Computed values

Within HSE06@PBE, the (10-10) face of gallium nitride (11.0 Å film) is found to have a calculated minimum vertical band gap of 2.841 eV. In the lab, bulk GaN (P63mc) shows a band gap of 3.4 eV (bulk). A nanosheet of alpha-hafnium nitride bromide (1 layer) was studied in HSE06@PBE, where its calculated minimum vertical band gap equals 3.364 eV. Within DFT (LDA), the (10-10) face of rhombohedral PbSnS2 (R-3m) (7.1 Å film) is found to have a calculated minimum vertical band gap of 0.801 eV. The (11-20) surface of Li2TaNbO6 (R-3) (10.3 Å film) was studied in HSE06@PBE, where its calculated minimum vertical band gap equals 5.060 eV. Within HSE06@PBE, the (0 1 0) face of orthorhombic ordered Mg0.5Zn0.5O (Pmc21) (16.8 Å film) is found to have a calculated minimum vertical band gap of 3.451 eV. Experimentally, Mg0.5Zn0.5O (alloy, P63mc) has a band gap of 4.5 eV (film). Within DFT-HSE06, rhombohedral ordered AlP0.5As0.5 (R3m) is found to have a calculated minimum vertical band gap of 3.017 eV. Within HSE06@PBE, the (100) surface of CsCNS (Pnma) (12.3 Å film) is found to have a calculated minimum vertical band gap of 5.179 eV. Within HSE06@PBE, the (0 1 0) face of monoclinic ordered Al0.5Ga0.5As (Cm) (11.9 Å film) is found to have a calculated minimum vertical band gap of 2.197 eV. Cd3SeTe2 (Imm2) was studied in HSE06@PBE, where its calculated minimum vertical band gap equals 1.326 eV. A nanosheet of trigonal platinum disulfide (P-3m1) (4 layers) was studied in DFT-HSE06, where its calculated minimum vertical band gap equals 1.606 eV. A nanosheet of rhombohedral PbZnSe2 (R3m) (2 layers) was studied in HSE03, where its calculated minimum vertical band gap equals 1.558 eV. tetragonal Al3NAs2 (I-4m2) was studied in HSE06@PBE, where its calculated minimum vertical band gap equals 0.904 eV. Within DFT-PBEsol, the (001) surface of ZnS (P42/mnm) (11.4 Å film) is found to have a calculated minimum vertical band gap of 2.434 eV. In experiments on bulk ZnS (sphalerite, F-43m), the band gap is 3.6 eV. The (10-10) face of wurtzite zinc selenide (P63mc) (13.8 Å film) was studied in GLLB-SC, where its calculated minimum vertical band gap equals 2.896 eV. In experiments on bulk ZnSe (wurtzite, P63mc), the band gap is 2.8 eV. A nanosheet of monoclinic Bi3SbS3Te3 (Pm) (1 layer) was studied in HSE06@PBE, where its calculated minimum vertical band gap equals 1.587 eV. Within HSE03, the (11-20) face of trigonal HfSiC2 (P3m1) (8.3 Å film) is found to have a calculated minimum vertical band gap of 1.232 eV.